DFT results

formula & symmetry & case & experiment & theory & remark & result \\
\hline
In4P2AsSb & P3m1 & - & - & PBEsol+D3 & - & volume per atom 28.3 Å3/atom \\
stannite Cu2HgGeS4 & I-42m & +2% biaxial strain in the (100) plane, other dimensions held & - & PET-OMat-S (machine-learned potential) & - & E$_{strain}$ 7.004 meV per atom; average of the two in-plane principal stresses (tension taken as positive) 2.611 GPa \\
HfWO5 & Pm & - & - & WC & - & reciprocal of the direction-averaged inverse hole effective mass 2.316 mₑ \\
ZnGeAs2 & R3m & - & ZnGeAs2 (I-42d): volume 22.40 Å³/atom (diffraction) & r²SCAN & - & volume per atom 22.8 Å3/atom \\
Cd$_3$PCl$_3$ & Pm & - & - & PBEsol+D3(BJ) & - & electron effective mass 0.22 mₑ \\
YPt$_2$B$_2$C (yttrium platinum borocarbide) & I4/mmm & - & - & PBEsol & without LO-TO splitting & highest phonon wavenumber at q = 0 (without LO–TO splitting) 1367 1/cm \\
scheelite lutetium orthoniobate & I4$_1$/a & +2.4% biaxial strain in the (001) plane & - & SevenNet-l3i5 (machine-learned potential) & - & E$_{strain}$ 13.31 meV per atom; average of the two in-plane principal stresses (tension taken as positive) 6.882 GPa \\
Ag$_9$Pt & Pmmm & - & - & PBEsol & doubtful: the k-mesh, or the interpolation on it, may be too coarse & density of states within about 0.2 eV of the Fermi energy 0.312 states/eV per atom \\
Sc6In2N & Fm-3m & - & - & r2SCAN-L & - & formation energy -0.77 eV/atom \\
Sr$_2$CoAl & R3m & - & - & MS2 & - & density of states within about 0.2 eV of the Fermi energy 0.868 states/eV per atom; Fermi velocity averaged over the Fermi surface 2.994 10⁵ m/s \\
VAu$_2$ & Immm & - & - & LDA & not the ground state & density of states within about 0.2 eV of the Fermi energy 1.166 states/eV per atom; Fermi velocity averaged over the Fermi surface 2.157 10⁵ m/s; spin polarisation of the electronic states near the Fermi level 71.28 %; maximum local spin moment 1.630 Bohr magnetons \\
N (elemental nitrogen) & P6$_3$/mmc & +2% biaxial strain in the (0001) plane, other dimensions held & N2 (Pa-3): optical gap 8.5 eV (film, 6 K, VUV absorption) & GLLB-SC & - & theoretical band gap 11.21 eV \\
NiPtAg12 & P-1 & - & - & EAM (force field) & - & volume per atom 16.4 Å3/atom \\
NbRu & P4/nmm & - & - & PBEsol & - & bulk modulus 230 GPa \\
GdY$_2$Zn$_6$Al$_6$ & Fmmm & - & - & r²SCAN & - & magnetic moment 0.48 μB/atom \\
MgCdHg$_2$Se$_4$ & P$\bar{1}$ & +2.4% biaxial strain in the (010) plane, other dimensions held & - & LC-ωPBE & - & theoretical direct gap E$_g$,dir 6.691 eV \\
9R perovskite barium metasilicate & - & - & - & PBEsol & - & bulk modulus 147 GPa \\
Sr4SeTe3 & Cmmm & - & - & MVS & - & reciprocal of the direction-averaged inverse hole effective mass 0.442 mₑ \\
Cd4MnS4Se & I-4 & spins alternating (110) planes & - & N12 & - & magnetic moment 0.00 μB/atom \\
Hg$_3$TeSe$_2$ & Cmc2$_1$ & -3% uniaxial strain along [001] & - & PBEsol & - & E$_{strain}$ 5.064 meV per atom; uniaxial stress (+ tensile, − compressive) -1.693 GPa \\
Zn$_3$CuO & Pm$\bar{3}$m & - & - & HSE06 & - & theoretical band gap 0.00 eV \\
WMoRuCo & Pmm2 & - & - & r²SCAN & - & mass per unit volume 13.19 g cm⁻³; mean nearest-neighbor separation 2.643 Å; lattice parameter a 2.741 Å; cell length b 4.343 Å; cell length c 4.652 Å; average Co-site bond length (12 nearest neighbors) 2.691 Å \\
Ba$_2$Ag$_2$O$_2$Se & Immm & - & - & OFR2 & doubtful & reciprocal of the direction-averaged inverse hole effective mass 0.449 mₑ \\
Y$_3$GeS$_2$ & C2/c & - & - & PBEsol & - & volume per atom 21.8 Å3/atom \\
MoPt4 & R-3m & - & - & RPA@r2SCAN & - & formation energy -0.15 eV/atom \\
Mn$_2$Fe$_2$PdPt$_5$Ni$_6$ & Fmm2 & - & - & PBEsol & - & volume per atom 12.6 Å3/atom \\
LuSe5 & Cmcm & at 4.5 GPa & - & TPSS & - & density of states within about 0.4 eV of the Fermi energy 0.422 states/eV per atom \\
Mg$_2$Be$_4$Se$_3$Te$_3$ & P3m1 & - & - & r²SCAN & - & theoretical band gap 1.68 eV \\
Ta$_7$Co & Im$\bar{3}$m & - & - & EAM (force field) & - & bulk modulus 175 GPa \\
NaHTe & P4/nmm & - & - & BEEF-vdW & doubtful: it relaxed to a cell whose proportions differ from the given one's by over 8%; without LO-TO splitting & highest phonon wavenumber at q = 0 (without LO–TO splitting) 2053 1/cm \\
Ru$_3$PtNi$_2$ & Pmma & - & - & SevenNet-0 (machine-learned potential) & - & bulk modulus 235 GPa \\
Na2CaHfTe4 & P2/m & (010) plane strained biaxially by +1% & - & r²SCAN & - & volume per atom 31.1 Å3/atom \\